First-principles data

Compound  Symmetry  System  expt.  Method  Remark  Result
indium gallium phosphide (InGaP₂)  Pmn2₁, orthorhombic  Fe_Ga, substitution level 1/8  undoped Ga0.5In0.5P (alloy, F-43m): band gap 1.85 eV (direct)  r2SCAN+rVV10  -  calculated largest eigenvalue gap in the neighborhood of the Fermi level 0.504 eV; calculated gap between the highest occupied and lowest unoccupied levels 0.504 eV
chalcopyrite magnesium silicon arsenide  -  Mg_Si⁰, 32-atom host supercell  undoped MgSiAs2 (I-42d): band gap 1.83 eV  HSEsol  doubtful: the moment doesn't fit the electron count, so bands are partly filled on this k-mesh  calculated largest eigenvalue gap in the neighborhood of the Fermi level 1.498 eV; calculated gap between the highest occupied and lowest unoccupied levels 0.000 eV; total spin magnetic moment of the cell 1.698 Bohr magnetons; largest local spin magnetic moment μ_spin 0.145 Bohr magnetons
edgarbaileyite (Hg₆Si₂O₇)  -  -  -  PBEsol+D3(BJ)  -  calculated largest eigenvalue gap in the neighborhood of the Fermi level 1.318 eV; calculated gap between the highest occupied and lowest unoccupied levels 1.318 eV
H2MnO2  C2/m  -  H2MnO2 (trigonal, P-3m1): ordered moment 4.9 μB (for Mn, 4.2 K)  HSE06  -  calculated largest eigenvalue gap in the neighborhood of the Fermi level 3.157 eV; calculated gap between the highest occupied and lowest unoccupied levels 3.157 eV; largest local spin magnetic moment μ_spin 4.602 Bohr magnetons
yttrium scandium indium nitride (Y₂Sc₂InN₅)  R3̄m, rhombohedral  V_N⁰ (next to 6 Sc), 30-atom host supercell  -  BLYP  -  calculated largest eigenvalue gap in the neighborhood of the Fermi level 0.983 eV; calculated gap between the highest occupied and lowest unoccupied levels 0.000 eV
ilmenite NaSbO3  R-3  -  band gap 3.6 eV (ilmenite)  HSE06  -  calculated largest eigenvalue gap in the neighborhood of the Fermi level 4.506 eV; calculated gap between the highest occupied and lowest unoccupied levels 4.506 eV
WMoS₂Se₂  P3m1, trigonal  -  WMoS2Se2 (alloy, P63/mmc): optical gap 1.74 eV (nanostructure, UV-Vis absorbance)  optB88-vdW  -  calculated largest eigenvalue gap in the neighborhood of the Fermi level 0.751 eV; calculated gap between the highest occupied and lowest unoccupied levels 0.751 eV
lutetium silver vanadium oxide (LuAgV₄O₁₂)  P1̄, triclinic  -  -  B3LYP  -  calculated largest eigenvalue gap in the neighborhood of the Fermi level 2.995 eV; calculated gap between the highest occupied and lowest unoccupied levels 2.995 eV
silver copper mercury iodide (AgCuHgI₄)  P222, orthorhombic  -  -  WC  -  calculated largest eigenvalue gap in the neighborhood of the Fermi level 0.916 eV; calculated gap between the highest occupied and lowest unoccupied levels 0.472 eV
KAg₂SbS₄  I4̄2m, tetragonal  Cd_Ag, substitution level 1/8  -  PBE  -  calculated largest eigenvalue gap in the neighborhood of the Fermi level 0.725 eV; calculated gap between the highest occupied and lowest unoccupied levels 0.000 eV
Ge₃Si₃N₈  Cc, monoclinic  Si_Ge⁰ (site 1 of 3), 28-atom host supercell  -  HSE06@PBE  -  calculated largest eigenvalue gap in the neighborhood of the Fermi level 4.691 eV; calculated gap between the highest occupied and lowest unoccupied levels 4.691 eV
cesium platinum carbide (Cs₂PtC₂)  P3̄m1, trigonal  V_C⁰, 30-atom host supercell  -  HSE06@PBE  -  calculated largest eigenvalue gap in the neighborhood of the Fermi level 1.468 eV; calculated gap between the highest occupied and lowest unoccupied levels 1.468 eV; total spin magnetic moment of the cell 2 Bohr magnetons; largest local spin magnetic moment μ_spin 0.338 Bohr magnetons
In2GaAlO6  Cm  neutral Al-on-In antisite (7-fold site), 30-atom cell  -  HSE06@PBE  -  calculated largest eigenvalue gap in the neighborhood of the Fermi level 3.416 eV; calculated gap between the highest occupied and lowest unoccupied levels 3.416 eV
ZrSiC₂  P3m1, trigonal  As_C (site 6 of 6), substitution level 1/18  -  PBE  doubtful: the moment doesn't fit the electron count, so bands are partly filled on this k-mesh  calculated largest eigenvalue gap in the neighborhood of the Fermi level 0.661 eV; calculated gap between the highest occupied and lowest unoccupied levels 0.000 eV
sodium lithium niobium oxide (NaLiNb₂O₆)  R3, rhombohedral  Hg_Na, substitution level 1/4  -  HSE06@PBE  -  calculated largest eigenvalue gap in the neighborhood of the Fermi level 3.380 eV; calculated gap between the highest occupied and lowest unoccupied levels 1.009 eV; total spin magnetic moment of the cell 0.999 Bohr magnetons; largest local spin magnetic moment μ_spin 0.355 Bohr magnetons
rutile germanium dioxide  P4₂/mnm, tetragonal  Fe_Ge, substitution level 1/8  undoped GeO2 (rutile, P42/mnm): band gap 4.68 eV  PBE  -  calculated largest eigenvalue gap in the neighborhood of the Fermi level 0.673 eV; calculated gap between the highest occupied and lowest unoccupied levels 0.673 eV